Computed values

Formula; Symmetry; Case; Theory; Remark; Computed energy gap [eV]; measured
K3NbSe2Te2; Fmm2; -; WC; -; 1.29; -
Mo6 Ta5 Zr1; Immm; (001) surface plane, film thickness 13.6 Å; HSE03; -; 0.00; -
PtAu3; -; (110) film, about 8 Å thick ({100} on the underlying cubic axes), with Fe for the outermost Au; DFT-PBEsol; -; 0.00; -
Nb3 Sn8 Ta1; P422; -; r2SCAN+rVV10; -; 0.00; -
Ag3Al; -; (11-20) film, about 9 Å thick, with Au for the outermost Ag; HSE12s; -; 0.00; -
rock-salt indium monoarsenide; -; (110) surface plane, film thickness 12.0 Å; v2-sregTM; -; 0.00; bulk InAs (zinc blende, F-43m): band gap = 0.42 eV
Al1 O8 Sc1 Ta2; Cmmm; (100) surface plane, film thickness 9.7 Å; r2SCAN+rVV10; -; 0.42; -
Fe3 V1 Zr2; P6_3/mmc; (10-10) surface plane, film thickness 8.7 Å; DFT-r2SCAN; doubtful; 0.00; -
Co3 Ir1 Ni1; R3m; (11-20) surface plane, film thickness 5.1 Å; BEEF-vdW; -; 0.00; -
Ba1 Br1 H1 O1; Pnma; (010) surface plane, film thickness 10.8 Å; PBEsol+D3; -; 4.15; -
Cd2 Mg2 S3 Se1; P4/mmm; -; HSEsol; doubtful; 0.72; -
Al2 Mg3 Zn9; Immm; (010) surface plane, film thickness 9.5 Å; DFT-HSE06; -; 0.00; -
Al3GaBP5; Cm; -; DFT-r2SCAN; -; 1.32; -
Pt5 Ta1; Cmmm; (100) surface plane, film thickness 9.8 Å; DFT-PBEsol; -; 0.00; -
silver tetrachloroaurate (AgAuCl4); C2/c; freestanding sheet, number of layers: 2; HISS+SOC; -; 2.97; -
Fe3Al4; I4/mmm; -; DFT-r2SCAN; -; 0.00; -